CrNi6Sn (P4/mmm), +1% uniaxial strain along [001] by DFT-PBEsol → volume per atom 11.6 A^3/atom
Ge₄SSeTe₂ (#160), R3m order with 30% unlike pairs by DFT-PBEsol → volume per atom 23.3 A^3/atom
As₂Nb₃P₂Ta (#5), +3% biaxial strain in the (001) plane by DFT (r2SCAN) → volume per atom 17.5 A^3/atom
SSe₇TaW₃ (#156), -1.5% uniaxial strain along [11-20] by rev-vdW-DF2 → volume per atom 20.4 A^3/atom
Cu₂MgSe₄Si (#121) by DFT (r2SCAN) → volume per atom 21.9 A^3/atom; vs experimental value: Cu2MgSe4Si (Pmn21): volume 21.98 Å³/atom (293 K, diffraction)
Mo₂O₈PbSr (#82) by MACE-MPA-0 (machine-learned potential) → volume per atom 15.6 A^3/atom
Al₃As₅BGa (#160), R3m order with 21% unlike pairs by hybrid DFT (HSE06) → volume per atom 21.0 A^3/atom
AlGa₃InSb₅ (#8) by PET-MAD-S 1.6 (machine-learned potential) → volume per atom 30.2 A^3/atom
CoNiZr₂ (#38) by DFT-PBEsol → volume per atom 15.9 A^3/atom
Au₄S₃ (#141) by DFT-PBEsol → volume per atom 23.1 A^3/atom
Ag₂STe₂ (#12), -1.5% uniaxial strain along [010] by PET-OMat-S (machine-learned potential) → volume per atom 27.8 A^3/atom
Ag₃Pd₅ (#44) by DFT (r2SCAN) → volume per atom 15.7 A^3/atom